Crystal	Space group	Case	Theory	Mean atomic volume [Å3/atom]	expt.
PuNTe	P4/nmm	ε_biax = +2% in the (001) plane	PBEsol	18.6	-
Sn5SSe4	C2/m	pressure: 3 GPa	SevenNet-0 (machine-learned potential)	25.8	-
HgBe4Se2Te3	R3m	-	PBEsol	22.2	-
Ba2CoCuN	P4/mmm	-	HSE06	22.8	-
Ti3Fe2Pd	P4/mmm	-	EAM (force field)	14.9	-
InGa5Te3Se3	Cm	ε_biax = +1% in the (001) plane	rev-vdW-DF2	29.3	-
Zr3FeSe6	R-3	-	r2SCAN	22.6	-
Cd5S4Se	R3m	ε_biax = -0.5% in the (0001) plane	PBEsol	25.3	-
MnC18N5H16O4	P-1	+4.5% uniaxial strain parallel to [001]	r²SCAN+rVV10	9.7	unstrained MnC18N5H16O4 (P-1): volume 9.96 Å³/atom (296 K, diffraction)
Sn3Si2	R-3m	-2% biaxial strain in the (0001) plane	MACE-MPA-0 (machine-learned potential)	28.2	-
HfTaGaC	P-3m1	-	MS1	15.0	-
BaMgAsH	P4/nmm	-	PBEsol+D3	21.7	-